Simulation summary

According to MACE-MPA-0 (machine-learned potential), Ba<sub>4</sub>O<sub>3</sub> in P-43m, #215 has a G<sub>Hill</sub> of 9.23 GPa, a VRH-averaged elastic modulus E of 24.40 GPa, an elastic stiffness coefficient c<sub>11</sub> of 30.66 GPa, an elastic stiffness coefficient c<sub>12</sub> of 18.86 GPa, an elastic stiffness coefficient c<sub>44</sub> of 12.47 GPa and a Poisson's ratio (Hill) of 0.322.

According to PBEsol, InScTe<sub>2</sub> in R3m, #160 has an average DOS within approximately ±0.4 eV of the Fermi level of 0.251 states/eV per atom.

At the LDA level, B19 RhMo (100) (13.1 Å thick) shows an average DOS within approximately ±0.2 eV of the Fermi level of 0.822 states/eV per atom.

According to optB88-vdW, La<sub>8</sub>Si<sub>5</sub>As in I-4, #82 has an average DOS within approximately ±0.4 eV of the Fermi level of 0.689 states/eV per atom.

According to HSE06, Hg replacing Bi in Bi<sub>2</sub>Si<sub>3</sub>O<sub>9</sub> in P6<sub>3</sub>/m, #176 (site fraction 1/4) (remark: doubtful: it includes the strain energy of another functional's geometry) has a substitution energy E<sub>sub</sub> of 5.1 eV.

According to r²SCAN+SOC, Cu<sub>4</sub>Ba<sub>3</sub>Sb<sub>4</sub> in C2/m, #12 (remark: doubtful: it includes the strain energy of another functional's geometry) has a formation energy of -0.7 eV atom⁻¹.

At the PBEsol level, PtNi5 in P4/mmm shows an average DOS within approximately ±0.2 eV of the Fermi level of 1.656 states/eV per atom, a spin polarisation in the vicinity of the Fermi level of -74.03 % and a largest single-site spin moment (m<sub>max</sub>) of 0.702 μB.

According to HISS, Mo<sub>2</sub>Hg<sub>2</sub>O<sub>7</sub> in P-1, #2 has a theoretical largest energy gap near the Fermi level of 3.700 eV and a theoretical E<sub>LUMO</sub> − E<sub>HOMO</sub> of 3.700 eV.

At the DD-RSH-CAM level, O substituting for F in MgTl2MnF6 in Fm-3m (1 in 18) (remark: doubtful) shows a theoretical largest energy gap near the Fermi level of 4.366 eV.

At the TASK level, Mg substituting for Ag in CsAgTeS3 in P21/c (1 in 4) shows a largest single-site spin moment (m<sub>max</sub>) of 0.109 μB.

At the r²SCAN level, neutral antisite In on the Nb sublattice in InNb<sub>2</sub> in I4/mmm, #139 (27-site supercell) shows an average DOS within approximately ±0.4 eV of the Fermi level of 0.722 states/eV per atom.

According to M08-SO, Cu replacing Mg in ZnHgMg<sub>2</sub>Se<sub>4</sub> in I-42m, #121 (site fraction 1/8) has a theoretical largest energy gap near the Fermi level of 1.379 eV, a theoretical E<sub>LUMO</sub> − E<sub>HOMO</sub> of 0.000 eV, a net spin magnetisation per cell of 1 μB and a largest single-site spin moment (m<sub>max</sub>) of 0.185 μB.

In experiments on bulk MgTe (F-43m), the band gap is 3.5 eV (quoted in the Experimental column of Table 1). According to HISS+SOC, the (010) surface of magnesium telluride (MgTe) in Pmmn, #59 (7.0 Å thick) has a theoretical direct band gap of 3.220 eV.

According to PBEsol+SOC, hexagonal Laves phase ReBe<sub>2</sub> has an average DOS within approximately ±0.4 eV of the Fermi level of 0.309 states/eV per atom.

According to mBEEF, HgAg<sub>2</sub>SiSe<sub>3</sub>Te (010) in Cm, #8 (8.3 Å thick) has a theoretical bandgap energy of 1.6 eV.

At the PBEsol level, a neutral vacancy on the Se sublattice (site 1 of 5) in a sheet of TaHf<sub>2</sub>SSe<sub>5</sub> (27-site supercell) shows a work function Φ of 4.9 eV.

At the PBEsol level, Pt replacing Ca in orthorhombic calcium metagermanate perovskite (site fraction 1/8) shows a substitution energy E<sub>sub</sub> of 8.4 eV.

According to r²SCAN, Hf substituting for Au (next to 10 Au and 2 Sn) in Au5Sn in R32 (1 in 20) has an average DOS within approximately ±0.4 eV of the Fermi level of 0.323 states/eV per atom.

At the PBEsol level, CoNi2Ga in P4/mmm shows a calculated density of 9.280 g/cm³, an average nearest-neighbour interatomic distance of 2.484 angstrom, a mean Co–neighbor distance (12 nearest neighbors) of 2.497 angstrom and a mean Ni–neighbor distance (12 nearest neighbors) of 2.497 angstrom.

According to r²SCAN, AuRbCsCl (11-20) in R3m, #160 (9.6 Å thick) has an electron affinity χ of 1.5 eV.

According to vdW-DF2, Ga replacing Pb in ZrRu<sub>2</sub>PbO<sub>6</sub> in R3, #146 (site fraction 1/4) (remark: doubtful: it includes the strain energy of another functional's geometry) has a substitution energy E<sub>sub</sub> of -0.4 eV.

According to BEEF-vdW, neutral interstitial B in Bi<sub>9</sub>La<sub>2</sub>Ca in P4/mmm, #123 (24-site supercell) has an average DOS within approximately ±0.4 eV of the Fermi level of 0.518 states/eV per atom.

According to r²SCAN, LaRhNiSi2 in P4/nmm has an average DOS within approximately ±0.2 eV of the Fermi level of 0.352 states/eV per atom.

According to r²SCAN, vanadium replacing Zr (site 3 of 3) in WTaZr<sub>3</sub>C<sub>5</sub> in R3m, #160 (site fraction 1/12) has an average DOS within approximately ±0.4 eV of the Fermi level of 0.227 states/eV per atom.